Computed values

With PBE+D3(BJ), we obtain for HfPt3S3Se5 in Pm a calculated band-gap energy of 0.00 eV.

With PBE+D3(BJ), we obtain for a sheet of NbSSe in P-3m1 (3 layers) a calculated band-gap energy of 0.00 eV.

With DFT (PBEsol), we obtain for the (111) surface of diamond-cubic Ge in Fd-3m (9.8 Å film, hydrogen-capped) a calculated band-gap energy of 0.44 eV.

Calculations on the rhombohedral In₂PAs (112̄0) surface in R3m (4.3 Å film) with DFT (r2SCAN) yield a calculated band-gap energy of 2.00 eV.

With HSE06@PBE, we obtain for a 2D slab of Al₅InSe₄S₂ a calculated band-gap energy of 2.71 eV.

Calculations on rhombohedral NaNbO₃ (sodium niobium oxide) in R3m with DFT (PBEsol) yield a calculated band-gap energy of 2.39 eV. As measured, NaNbO3 (Pbcm) has a band gap of 3.4 eV (photoconductivity).

Calculations on the orthorhombic GeSi₅ (010) surface in Imm2 (17.4 Å film, hydrogen-capped) with PBE0@PBE yield a calculated band-gap energy of 2.02 eV.

Calculations on rutile germania in P4₂/mnm with rSCAN yield a calculated band-gap energy of 2.15 eV. Measurements on GeO2 (P42/mnm) find a band gap of 4.68 eV (rutile, 10 K, optical absorption).

Calculations on the (100) facet of monoclinic YNbO₄ (yttrium niobate) in P2₁ (15.3 Å film) with HSE06+D3(BJ)-ATM yield a calculated band-gap energy of 4.02 eV. When bulk YNbO4 (C2/c) is measured, the band gap is 4.1 eV (powder, absorption edge and luminescence excitation).

With HSE06@PBE, we obtain for a 2D slab of monoclinic GeBiSbTe₄ in P2₁/m (2 layers) a calculated band-gap energy of 0.76 eV. In experiments on bulk GeBiSbTe4 (trigonal, R-3m), the band gap is 0.2 eV.

Calculations on the (0001) surface of hcp Al in P63/mmc (11.7 Å film) with DFT (PBE) yield a calculated band-gap energy of 0.00 eV. When bulk Al (phase not stated) is measured, the band gap is 0 eV (a metal, no gap).

Calculations on a 2D slab of monoclinic As₂Se₃ (arsenic selenide) in C2/m (3 layers) with RPBE+D3 yield a calculated band-gap energy of 0.72 eV. In the lab, As2Se3 (P21/c) shows a band gap of 1.99 eV (an indirect gap, at 10 K, by electroabsorption, on a single crystal).